Computed values

Compound  Space group  System  Method  Remark  Result  observed
Ba3Ti2O7  Fmm2  +2% biaxial strain in the (001) plane, other dimensions held  DFT-PBEsol  -  mean distance to the closest neighbouring atom 2.128 Å; shortest bond length from Ti to its first coordination sphere 1.898 Å; d_max from Ti to its first coordination shell 2.142 Å  -
VNbTa2Si2  Amm2, no. 38  at 6 GPa  optB88-vdW  -  mean density of states in a window of roughly ±0.2 eV centred on EF 0.509 states/eV per atom  -
wurtzite cadmium selenide  -  +0.5% strain applied along the [0001] axis  PBEsol+D3(BJ)  without LO-TO splitting  ω_max(Γ) 202 cm⁻¹  -
Al3P2As  P3m1, no. 156  -  DFT-r2SCAN  -  electron effective mass m* 0.32 m_e  -
alpha-tin  -  -  DFT (LDA)  -  mean distance to the closest neighbouring atom 2.803 Å; lattice parameter along the a axis 6.474 Å; mean distance d_avg of the 4 nearest atoms from the Sn site 2.803 Å  a = 6.491 Å (diamond cubic, phase stable below 13.2 C)
Sc2TaNbO8  Immm, no. 71  -  MACE-MPA-0 (machine-learned potential)  -  GH 86.30 GPa; VRH-averaged elastic modulus E 223.2 GPa; Poisson's ratio (Voigt–Reuss–Hill average) 0.293; polycrystalline longitudinal sound velocity 7.282 km/s; transverse elastic wave velocity in the polycrystal 3.939 km/s; ΘD (elastic) 568.0 K  -
ReMnAl2Ge2  P-4m2, no. 115  -  PET-OMat-S (machine-learned potential)  -  B0 120 GPa  -
Ru2PtNi  P3m1, no. 156  -  DFT-PBE  -  mean density of states in a window of roughly ±0.2 eV centred on EF 1.338 states/eV per atom; ħω_p (directional average) 6.111 eV; in-plane Drude plasma frequency 6.460 eV; bare c-axis plasma frequency ωp,c 5.344 eV; mean ρ0 × λ over crystal directions 5.968 10⁻¹⁶ Ω m²; ρ0λ within the basal plane 5.479 10⁻¹⁶ Ω m²  -
Hf2SiGe  Pmmm, no. 47  -  DFT (LDA)  -  wavenumber of the lowest-lying optical phonon at the Brillouin zone centre (negative if imaginary) 70.47 cm⁻¹  -
Ta2CS  R-3m, no. 166  -  DFT-PBE  -  volume per atom 13.8 Å³ per atom  -
Hf3Nb3C2N4  C2/m, no. 12  C2/m ordering, 50% unlike pairs  DFT-r2SCAN  -  mean density of states in a window of roughly ±0.4 eV centred on EF 0.333 states/eV per atom  -
Cu2CdZnO4  Pm, no. 6  -  PBE+D3  doubtful: it includes the strain energy of another functional's geometry  E_form -0.71 eV per atom  -
WMo3Se5Te3  P3m1, no. 156  -  rVV10  -  lattice parameter along the a axis 3.444 Å; unit cell dimension c 27.10 Å; density 7.453 g/cc; mean distance to the closest neighbouring atom 2.639 Å  -
BaSrTi2O6 (BST50)  Fm-3m, no. 225  -1% strain applied along the [001] axis  CHGNet 0.3.0 (machine-learned potential)  -  volume per atom 12.7 Å³ per atom  -
Hf2ZrTiO8  Pmm2, no. 25  -  DFT-r2SCAN  -  d_max from Ti to its first coordination shell 1.964 Å  -
K5AgTe3  P-62m, no. 189  at 1 GPa  DFT-PBEsol  -  calculated bandgap energy 1.13 eV  -
ZrO2  Pca21  -  WC  doubtful: it includes the strain energy of another functional's geometry  energy relative to the fluorite phase -30.10 meV per atom  -
CdZnC4N4S4  I-4  -1.2% biaxial strain in the (001) plane  DFT-PBEsol  -  strain energy Es 0.327 meV per atom; average in-plane stress (σxx + σyy)/2 (tensile > 0) -0.206 GPa  -
Mg2Pb  Fm-3m  -  vdW-DF2  -  volume per atom 29.7 Å³ per atom  volume = 26.38 Å³/atom (293 K, diffraction)
CdZnSSe  P3m1, no. 156  -  DFT-PBEsol  -  volume per atom 23.4 Å³ per atom  -
Zn2SSe  P3m1, no. 156  (0001) plane strained biaxially by +1%  Stillinger-Weber (force field)  -  volume per atom 21.6 Å³ per atom  -
Mn3Se2  P4mm, no. 99  -  DFT-PBE  doubtful  E_form -0.20 eV per atom  -
In4Se3S  P-6m2, no. 187  -  DFT-r2SCAN  -  electron effective mass m* 0.13 m_e  -
24R-silicon carbide  -  -  GFN1-xTB (tight binding)  -  volume per atom 11.3 Å³ per atom  volume = 10.37 Å³/atom (24-layer polytype, diffraction)
ZrTiNbN3  P3m1, no. 156  -  rSCAN  doubtful: it includes the strain energy of another functional's geometry  E_form -1.64 eV per atom  -
ZrNbIr2  Pm, no. 6  with the lattice vectors of ZrNbNi2  DFT (LDA)  -  mean density of states in a window of roughly ±0.2 eV centred on EF 0.585 states/eV per atom; ⟨vF⟩ 4.474 10⁵ m/s  -
Sn2GeTe3  P-3m1, no. 164  -  DFT-PBE  -  calculated minimum direct band gap 0.222 eV  -
CsCl-type TiPd  -  -  MEAM (force field)  -  volume per atom 15.6 Å³ per atom  volume = 16.08 Å³/atom (diffraction)
zinc-blende BeS  F-43m  -  DFT-PBE  -  orientationally averaged effective hole mass (harmonic average) 0.467 m_e  -
Li6AsO5Cl  F-43m, no. 216  -  DFT-PBEsol  -  E_form -1.93 eV per atom  -
InAlSb2  R3m  -  DFT-PBEsol  -  calculated bandgap energy 0.40 eV  -
InVS2Se2  Cm, no. 8  +2.25% strain applied along the [001] axis  PBE+D3(BJ)  -  d_max from S to its first coordination shell 2.709 Å; average transverse strain -0.460 %  -